Simulation summary

Compound; Symmetry; Case; Theory; Remark; ω_max(Γ) [cm^-1]; experiment
hexagonal HfMoN₂; P6̄m2, no. 187; -; PET-MAD-S 1.6 (machine-learned potential); without LO-TO splitting; 655; -
rhombohedral InGa₃AsSb₃; R3m, no. 160; -; PET-OMAD-S (machine-learned potential); without LO-TO splitting; 218; -
rhombohedral CaPdF₆; R3̄, no. 148; -; DFT-PBE; without LO-TO splitting; 561; -
monoclinic ordered HfSi₀.₇₅Ge₀.₂₅; P2/m, no. 10; -; PET-OMAD-S (machine-learned potential); without LO-TO splitting; 356; -
MgCd3S3Se; R3m; -; PET-OMat-S (machine-learned potential); without LO-TO splitting; 342; -
rhombohedral Sn₃ZnSeTe₃; R3m, no. 160; -; PET-MAD-S 1.6 (machine-learned potential); without LO-TO splitting; 212; -
B2 TiRu; Pm-3m; +0.8% biaxial strain in the (110) plane; DFT-r2SCAN; without LO-TO splitting; 227; -
α-Mg; -; -; DFT (LDA); without LO-TO splitting; 266; highest zone-centre phonon = 7.23 THz (hcp, 290 K, Γ3+ mode, from force-constant fit to measured phonon data)
rhombohedral MgCdInGa₃O₈; R3m, no. 160; -; SevenNet-l3i5 (machine-learned potential); without LO-TO splitting; 663; -
orthorhombic TiSi₂O₆; C222, no. 21; -0.75% biaxial strain in the (001) plane; DFT-PBEsol; without LO-TO splitting; 1157; -
rock-salt InAs; Fm-3m; -; GFN1-xTB (tight binding); without LO-TO splitting; 208; InAs (F-43m): highest zone-centre phonon = 221.8 cm⁻¹ (polycrystal, 295 K, micro-Raman)
trigonal Sc₅VN₆; P3̄m1, no. 164; -; PET-OMat-S (machine-learned potential); without LO-TO splitting; 634; -